formula, symmetry, case, method, remark, result, measured
β-Si3N4, P63/m, +2.4% uniaxial strain along [1-100], GFN1-xTB (tight binding), -, volume 11.4 Å³ per atom, "unstrained Si3N4 (P63/m): volume = 10.39 Å³/atom (150 K, diffraction)"
Ag5CuSn6, P-3m1, -, PET-OMat-S (machine-learned potential), -, volume 23.4 Å³ per atom, -
lead(II) sulfide, -, 2D sheet, DFT (r2SCAN), -, mean distance to the nearest neighbour 2.660 Å; height between the outermost atoms 2.859 Å; lattice constant a 4.217 Å; mean distance from the Pb site to its 3 nearest neighbours 2.879 Å, -
AlBN2, "Pmma, No. 51", -, PW91, -, theoretical band gap 2.43 eV, -
Ti3TaNb2C6, P2/m, +4.5% shear strain between [100] and [001], LAK, -, density of states within about 0.4 eV of the Fermi level 0.277 states/eV per atom, -
Ba2CaO12SrTi4, "I4/mmm, No. 139", -2% (110) biaxial strain, DFT (LDA), -, strain normal to the (110) plane 1.446 %, -
NaCl-type tin monoselenide, -, -, DFT (PBEsol), -, density 6.271 g/cm³; mean distance to the nearest neighbour 2.969 Å; lattice constant a 5.938 Å; mean distance from the Se site to its 6 nearest neighbours 2.969 Å, a = 6.02 Å (cF8); SnSe (Pnma): density = 6.18 g/cm³ (theoretical (fully dense) density)
GaO2Rb, "Fd-3m, No. 227", -2% (001) biaxial strain, DFT (PBEsol), doubtful, "hole mass (harmonic mean over directions) 1.829 m_e; mean in-plane stress, positive in tension -0.646 GPa", -
SnSiO4, P2, -, DFT (PBEsol), -, lattice constant a 5.738 Å; lattice constant b 5.265 Å; lattice constant c 8.393 Å; density 4.182 g/cm³; mean distance to the nearest neighbour 1.720 Å; β of the conventional cell 98.03 °, -
Y2Sc3GaN6, Cm, -, SCAN, -, electron effective mass 0.31 electron masses, -
Mg3MnO4, C2/m, +0.75% uniaxial strain along [001], PET-OMat-S (machine-learned potential), -, volume 10.2 Å³ per atom, -
As2NbO10Ta, "Pm, No. 6", -, DFT (r2SCAN), -, volume 11.4 Å³ per atom, -
WMoS2Se2, Cm, +1.5% biaxial strain in the (100) plane, r²SCAN+D3(BJ), -, longest distance from S to its first shell of neighbours 2.426 Å; strain normal to the (100) plane -0.857 %, -
In2SSe, -, 2D sheet, DFT (r2SCAN), doubtful, electron affinity 4.26 eV, -
As2In5Sb3, "R3m, No. 160", -, DFT (PBEsol), -, volume 32.0 Å³ per atom, -
AlHfPd, "F-43m, No. 216", -, optB88-vdW, -, volume 19.8 Å³ per atom, -
alpha-gallium orthophosphate, -, external pressure of 4 GPa, DFT (PBE), -, volume 12.3 Å³ per atom, "GaPO4 (P3121) at ambient pressure: volume = 12.74 Å³/atom (293 K, diffraction)"
cesium hexafluoroantimonate, "R-3, No. 148", -, HSE06@PBE, -, theoretical smallest direct gap 7.878 eV, -
Co6Fe2NiSi3, "I4/mmm, No. 139", "ε_[100] = +1%, uniaxial", MACE-MPA-0 (machine-learned potential), -, volume 11.0 Å³ per atom, -
O2SnZn, "Pm, No. 6", +1.5% (001) biaxial strain, DFT (PBE), -, longest distance from O to its first shell of neighbours 2.240 Å; strain normal to the (001) plane -1.787 %, -
InGaSe2, I222, -2% biaxial strain in the (001) plane, DFT (PBE), -, lattice constant a 6.486 Å; lattice constant b 7.834 Å; lattice constant c 8.221 Å; density 5.446 g/cm³; mean distance to the nearest neighbour 2.677 Å; shortest distance from In to its first shell of neighbours 2.630 Å, -
InSc2BN4, Cm, -, GW (G0W0 from PBE), -, theoretical band gap 1.45 eV, -
lithium hydroxide, "Cmcm, No. 63", -, PBE0, -, theoretical smallest direct gap 6.473 eV, -
tungsten disulphide, -, 2D sheet, DFT (r2SCAN), -, theoretical band gap 1.91 eV, -
RuFe3Si4, R3, -, DFT (LDA), -, volume 11.1 Å³ per atom, -
Re2SSe3, "P3m1, No. 156", -, PBE+D3(BJ), -, density 9.708 g/cm³; mean distance to the nearest neighbour 2.482 Å; lattice constant a 3.159 Å; lattice constant c 12.69 Å; mean distance from the Re site to its 6 nearest neighbours 2.501 Å, -
NbS8TaW2, "Pm, No. 6", -, WC, doubtful: it includes the strain energy of another functional's geometry, formation energy -0.78 eV per atom, -
Sr2InVS6, Pmm2, -, PBEsol0, -, theoretical smallest direct gap 1.868 eV, -
silver sulphide, "Fm-3m, No. 225", external pressure of 4 GPa, LDA+SOC, -, volume 17.4 Å³ per atom, Ag2S (P21/c) at ambient pressure: volume = 18.90 Å³/atom (diffraction)
BaO6SnTi2, "Amm2, No. 38", -, hybrid DFT (HSE06), -, theoretical smallest direct gap 3.064 eV, -
C3Cr2Nb4, "P-3m1, No. 164", -, DFT (PBEsol), doubtful, density of states within about 0.2 eV of the Fermi level 0.651 states/eV per atom, -
C4ScTi3, "Cmmm, No. 65", +1.5% (010) biaxial strain, DFT (PBEsol), -, lattice constant a 6.279 Å; lattice constant b 8.676 Å; lattice constant c 3.130 Å; density 4.609 g/cm³; mean distance to the nearest neighbour 2.157 Å; shortest distance from Sc to its first shell of neighbours 2.215 Å, -